First-principles data

Ba2CoGa (R3m), -0.5% uniaxial strain along [11-20]; DFT-PBEsol; volume 33.1 Å³ per atom
Ta2RuAl3 (P63/mmc); DFT-PBEsol; density of states within about 0.4 eV of the Fermi level 0.635 states/eV per atom; shear modulus (Hill average) 104.2 GPa; Young's modulus (Hill average) 264.5 GPa; elastic constant C11 316.3 GPa; elastic constant C12 119.2 GPa; elastic constant C13 133.3 GPa
K<sub>2</sub>GeBr<sub>4</sub> (C2/m); PET-MAD-S 1.6 (machine-learned potential); shear modulus (Hill average) 10.44 GPa; Young's modulus (Hill average) 26.12 GPa; Poisson's ratio (Hill average) 0.251; longitudinal speed of sound in a polycrystal 2.994 km/s; transverse speed of sound in a polycrystal 1.727 km/s; elastic Debye temperature 180.0 K
corundum-type V2O3 (R-3c), -2.4% biaxial strain in the (10-10) plane; HSEsol; net magnetic moment 0.80 μB per atom
cadmium mercury zinc selenide Cd<sub>2</sub>HgZn<sub>3</sub>Se<sub>6</sub> (P3m1); EV93; hole mass (harmonic mean over directions) 0.350 m_e
BaAgBi (P63/mmc); DFT-HSE06; volume 33.6 Å³ per atom [measured: volume = 32.39 Å³/atom (diffraction)]
Mg<sub>2</sub>STe (P3m1), (0001) biaxial strain, ε = +2.25%; PBEsol on HSE06 bands + spin-orbit coupling; electron mobility at 300 K (mean over directions) 181.0 cm²/(V s); electron mobility at 300 K (in the strained plane, on average) 179.9 cm²/(V s); electron mobility at 300 K (normal to the strained plane) 183.3 cm²/(V s); hole mobility at 300 K (mean over directions) 27.59 cm²/(V s); hole mobility at 300 K (in the strained plane, on average) 40.44 cm²/(V s); hole mobility at 300 K (normal to the strained plane) 1.891 cm²/(V s)
KVBr5Cl (Imm2); DFT-r2SCAN (remark: doubtful); hole mass (harmonic mean over directions) 1.432 m_e